Simulation summary

1. Pt₃CuAl₄ [R3]: GGA-PBE calculated band gap 0.0 eV
2. CdZn₃Se₄ [P3m1]: GGA-PBE calculated band gap 0.7 eV [experimental value: CdZn3Se4 (alloy, F-43m): band gap = 2.46 eV (film, 15 K, photoluminescence)]
3. Ba₂AlTaO₆ [Fm3̄m]: GW (G0W0 from PBEsol) calculated band gap 5.3 eV
4. BaZrO2Cl2 [P4mm]: GLLB-SC calculated band gap 4.5 eV